HfTiO4 (space group P21/m) by HSEsol -> theoretical band-gap energy 5.10 eV; vs observed: HfTiO4 (orthorhombic, Pbcn): optical gap = 3.42 eV (nanostructure, nanocrystalline sputtered film, allowed indirect transition, optical transmission)
RuGe(110) surface (space group Pm-3m), film 12.9 angstroms in thickness by HSE -> theoretical band-gap energy 0.00 eV; vs observed: bulk RuGe (B20 cubic, P213): band gap = 0.15 eV (ceramic, electrical resistivity)
HfTi2Co3Ge2Si (space group Pm) by RPBE -> theoretical band-gap energy 0.00 eV
Sb2Se2Te (space group R-3m) by HSE -> theoretical band-gap energy 0.40 eV
HfSn3S4Se4 (space group Pm), sheet, 2 layers by HSE06@PBE -> theoretical band-gap energy 1.03 eV
HfSnO4(010) surface (space group Cmmm), film 6.9 angstroms in thickness by GGA-PBEsol -> theoretical band-gap energy 2.52 eV
NiSi2 (space group Fm-3m), (111) surface, 6.3 Å film by GGA-PBE -> theoretical band-gap energy 0.00 eV
NbReSi4(100) surface (space group C2/m), film 15.9 angstroms in thickness by GGA-PBEsol -> theoretical band-gap energy 0.00 eV
Na5Cl3Br2 (space group C2/m), (100) surface, 18.2 Å film by HSE06@PBE -> theoretical band-gap energy 5.66 eV
InAs (space group I-4m2) by r2SCAN+SOC -> theoretical band-gap energy 0.00 eV; vs observed: InAs (sphalerite, F-43m): band gap = 0.36 eV (at Γ)
MnTe(11-20) surface (space group P63/mmc), film 8.4 angstroms in thickness by GGA-PBE (remark: not the ground state) -> theoretical band-gap energy 0.00 eV; vs observed: MnTe (P63/mmc): band gap = 1.3 eV (roughly, an indirect gap, at liquid-helium temperature, on a bulk sample)
Y2C2IBr (space group Cm), sheet, 1 layer by r²SCAN -> theoretical band-gap energy 0.00 eV
IrSi(001) surface (space group P213), film 9.5 angstroms in thickness by GGA-PBEsol -> theoretical band-gap energy 0.00 eV
In2PAs(11-20) surface (space group R3m), film 10.6 angstroms in thickness by HSE -> theoretical band-gap energy 1.53 eV
Ga3AlP3As(010) surface (space group Cm), film 3.9 angstroms in thickness by GGA-PBE -> theoretical band-gap energy 1.91 eV
BaSrTi2O6 (space group Imm2) by r2SCAN0 -> theoretical band-gap energy 4.63 eV; vs observed: Ba0.5Sr0.5TiO3 (alloy, Pm-3m): optical gap = 3.96 eV (film)
B4PN3 (space group P-43m) by GFN1-xTB (tight binding) -> theoretical band-gap energy 4.79 eV
Sn4S6TeSe (space group Cm) by r²SCAN -> theoretical band-gap energy 0.49 eV
Si3CGe2(100) surface (space group I-4m2), film 3.6 angstroms in thickness by GGA-PBE -> theoretical band-gap energy 0.20 eV
CoCu5 (space group P2/m) by RPBE -> theoretical band-gap energy 0.00 eV
MgZn2O3 (space group Imm2) by HSE06@PBE -> theoretical band-gap energy 3.15 eV; vs observed: MgZn2O3 (alloy, P63mc): band gap = 3.99 eV (film, optical transmission)
Ge3Si3N8 (space group C2) by GGA-PBE -> theoretical band-gap energy 2.74 eV
wurtzite AlP(10-10) surface (space group P63mc), film 16.7 angstroms in thickness by HSE06@PBE -> theoretical band-gap energy 2.57 eV; vs observed: bulk AlP (F-43m): band gap = 2.52 eV
CoFe, (110) film, about 8 Å thick, with Al for the outermost Fe by GGA-PBEsol -> theoretical band-gap energy 0.00 eV